Computed values

Ni2GeSi in P21/m, +2.4% uniaxial strain along [100], other dimensions held
functional: PBE
density of states within about 0.2 eV of the Fermi level: 0.301 states/eV per atom

InAlPSb in R3m, rhombohedral, +1% biaxial strain parallel to (0001)
functional: HSE06
computed band gap: 0.61 eV

CdPt7 in Fm-3m, cubic
functional: r2SCAN
computed band gap: 0.00 eV

In3Ga2Sb4As in R3m, rhombohedral
functional: MACE-MPA-0 (machine-learned potential)
lowest optical phonon at the zone centre (negative if imaginary): 27.19 cm⁻¹

Ca2N in R-3m, rhombohedral, at 4.5 GPa
functional: MS2
density of states within about 0.2 eV of the Fermi level: 0.330 states/eV per atom
mean Fermi velocity: 4.182 10⁵ m/s

theta-TaN, ε_[1-100] = +1.6%, uniaxial
functional: vdW-DF
volume: 11.3 Å³ per atom
observed: unstrained TaN (P-6m2): volume = 10.78 Å³/atom (diffraction)

Ba2OTe in R-3m, rhombohedral, +1.5% biaxial strain parallel to (11-20)
functional: PBE
lattice constant c: 22.82 Å
density: 5.516 g/cm³
mean distance to the nearest neighbour: 3.011 Å
shortest distance from Te to its first shell of neighbours: 3.384 Å
longest distance from Te to its first shell of neighbours: 3.428 Å
strain normal to the (11-20) plane: -2.006 %

VSe2, sheet
functional: PBE
remark: doubtful
net magnetic moment: 0.22 μB per atom

Sn3S2Se in P-3m1, +0.5% uniaxial strain along [11-20]
functional: PBEsol
energy relative to the unstrained cell: 0.112 meV/atom
uniaxial stress, positive in tension: 0.301 GPa

ZnSnO3 in R32, +2.4% biaxial strain in the (0001) plane, other dimensions held
functional: HSE06@PBE
computed band gap: 2.45 eV
observed: unstrained ZnSnO3 (R-3): optical gap = 3.7 eV (at an unstated temperature, by optical absorption)

Ga2AlP3 in Cmc2_1, orthorhombic, +2.4% biaxial strain parallel to (100)
functional: GFN1-xTB (tight binding)
volume: 22.9 Å³ per atom

Pb2ZnS2Se in Cm, monoclinic
functional: LDA
mean distance from the Pb site to its 4 nearest neighbours: 2.888 Å

Fe6GaSn in P-6m2, spins alternating (0001) planes
functional: r2SCAN
net magnetic moment: 0.09 μB per atom

gamma-GaSe, +1% biaxial strain parallel to (0001)
functional: PBE+D3(BJ)
mean electron effective mass: 0.09 electron masses
observed: unstrained GaSe (hexagonal, P63/mmc): electron mass = 1.6 m_e (along c)

In2GaAlN4 in P3m1
functional: PBE
volume: 13.6 Å³ per atom

Hf4WN5 in I4/mmm, tetragonal
functional: PBEsol
remark: doubtful: it includes the strain energy of another functional's geometry
formation energy: -1.56 eV per atom